Calculations on AlO$_3$Sc (R3) with SevenNet-0 (machine-learned potential) (remark: without LO-TO splitting) yield a maximum zone-center phonon frequency (no LO-TO splitting) of 686 cm-1.

Experiment gives unstrained AsGa (F-43m) a highest zone-centre phonon of 267.5 cm⁻¹ (zone-centre TO phonon). Calculations on zinc-blende AsGa (-1.5% biaxial strain in the (001) plane) with optB88-vdW (remark: without LO-TO splitting) yield a maximum zone-center phonon frequency (no LO-TO splitting) of 259 cm-1.